Compound	Space group	System	Theory	Remark	Result	observed
tetragonal FePb4	P4/mcc	-	DFT-r2SCAN	-	magnetic moment 0.50 μB/atom	-
Ca2SrUO6	R-3	-	MACE-MPA-0 (machine-learned potential)	-	lowest optical phonon at the zone centre (negative if imaginary) 114.2 cm⁻¹	-
NaAuCl4	C2/c	-	MACE-MPA-0 (machine-learned potential)	-	lowest optical phonon at the zone centre (negative if imaginary) 30.05 cm⁻¹	-
trigonal Ga2AlAs2Sb	P3m1	-	PET-OMAD-S (machine-learned potential)	-	volume 24.7 Å³/atom	-
orthorhombic barium disilicide	-	at a pressure of 6 GPa	DFT-PBEsol	-	calculated band gap 0.33 eV	BaSi2 (orthorhombic, BaSi2 type, Pnma) at ambient pressure: band gap 1.3 eV (300 K, indirect; one of two listed values)
SrAl2ZrO6	R32	-	MACE-MPA-0 (machine-learned potential)	-	lowest optical phonon at the zone centre (negative if imaginary) -235.9 cm⁻¹	-
rhombohedral Sb4Se3Te3	R-3m	-	rev-vdW-DF2	-	formation energy -0.20 eV/atom	-
hexagonal YIr2In	P63/mmc	with the lattice vectors of YNi2In	BEEF-vdW	-	density of states within about 0.2 eV of the Fermi level 1.166 states/eV per atom	-
tetragonal MnWB	P4/mbm	with the lattice vectors of MoWB	DFT-r2SCAN	doubtful	elastic constant C44 97.92 GPa; Poisson's ratio (Hill average) 0.004; longitudinal speed of sound in a polycrystal 4.766 km/s; transverse speed of sound in a polycrystal 3.364 km/s; elastic Debye temperature 471.8 K	-
Bi2Sb2STe5	R3m	-	rev-vdW-DF2	-	volume 32.1 Å³/atom	-
dhcp Co	P63/mmc	no spin	DFT-PBEsol	-	volume 9.8 Å³/atom	Co (Fm-3m): volume 11.13 Å³/atom (291 K, diffraction)
monoclinic NbRu4Mo	C2/m	-	DFT (LDA)	-	calculated band gap 0.00 eV	-
orthorhombic NbW	Cmmm	-	vdW-DF3-opt2	-	density of states within about 0.4 eV of the Fermi level 0.725 states/eV per atom	-
orthorhombic AgCu4CoSn2	Pmm2	-2% biaxial strain parallel to (010)	DFT-r2SCAN	-	lattice constant a 4.224 Å; lattice constant b 5.878 Å; lattice constant c 4.777 Å; density 9.218 g/cm³; mean distance to the nearest neighbour 2.634 Å; shortest distance from Sn to its first shell of neighbours 2.649 Å	-
tetragonal Cu4Ru2NiAl9	P4mm	-	DFT-r2SCAN	-	density 5.951 g/cm³; mean distance to the nearest neighbour 2.524 Å; lattice constant a 4.206 Å; lattice constant c 11.96 Å; mean distance from the Cu site to its 12 nearest neighbours 2.709 Å	-
tetragonal TiMnIrPd	P42/mmc	-	DFT-r2SCAN	-	density of states within about 0.2 eV of the Fermi level 0.479 states/eV per atom; spin polarisation near the Fermi level -77.35 %; shear modulus (Hill average) 84.19 GPa; Young's modulus (Hill average) 220.7 GPa; elastic constant C11 269.7 GPa; elastic constant C12 130.6 GPa	-
AlGa2N3	P-3m1	-	rev-vdW-DF2	-	formation energy -0.43 eV/atom	-
Mo3PbO8	Immm	-	DFT-r2SCAN	-	density of states within about 0.4 eV of the Fermi level 0.273 states/eV per atom; spin polarisation near the Fermi level 80.03 %; largest spin moment on one atom 1.505 μB	-
1T-TaTe2	P-3m1	-	r²SCAN+rVV10	-	density 8.763 g/cm³; mean distance to the nearest neighbour 2.795 Å; lattice constant a 3.708 Å; lattice constant c 6.941 Å; mean distance from the Ta site to its 6 nearest neighbours 2.795 Å	TaTe2 (C2/m): density 9.4 g/cm³; TaTe2 (P-3m1): a = 3.7 Å (film, 1 layer, RHEED at room temperature)
orthorhombic Ca3YNP2	Immm	with the lattice vectors of Ca3LaNP2	TASK	-	electron effective mass 0.37 m_e	-
hexagonal Zr3CN2	P-6m2	-	DFT-PBEsol	-	density of states within about 0.4 eV of the Fermi level 0.261 states/eV per atom	-
body-centered cubic tin	-	-	DFT-HSE06	-	density of states within about 0.2 eV of the Fermi level 0.512 states/eV per atom; mean Fermi velocity 16.64 10⁵ m/s	-
KLiSn4Br10	I422	-	DFT (LDA)	-	calculated smallest direct gap 2.266 eV	-
ZrAgGa	P-62m	-	PET-MAD-S 1.6 (machine-learned potential)	-	bulk modulus 117 GPa	-
triclinic C30H12O4	P-1	-	HSE06+D3	doubtful	electron effective mass 3.17 m_e	-
trigonal CsNaGeF6	P312	-	PBEsol+D3(BJ)	-	calculated band gap 6.07 eV	-
trigonal BaSr2Ti3O9	P-3m1	+2.4% biaxial strain parallel to (0001)	mBJ	-	hole mass (harmonic mean over directions) 1.469 m_e	-
cubic Sc2RuCu	Fm-3m	-	r²SCAN+SOC	-	volume 16.5 Å³/atom	-
orthorhombic ZnBi2O6	Pnnm	-	DFT-PBEsol	-	formation energy -0.98 eV/atom	-
trigonal Hf4S6SeTe	P3m1	-	MS-B86bl	doubtful: it includes the strain energy of another functional's geometry	formation energy -1.40 eV/atom	-
Ir8Ni3	C2/m	+0.75% uniaxial strain along [001]	DFT-r2SCAN	-	density of states within about 0.4 eV of the Fermi level 1.157 states/eV per atom; energy relative to the unstrained cell 0.763 meV/atom; uniaxial stress, positive in tension 2.524 GPa	-
monoclinic SnBr2I2	C2/c	at a pressure of 2 GPa	HSE06+D3(BJ)	-	calculated band gap 2.81 eV	-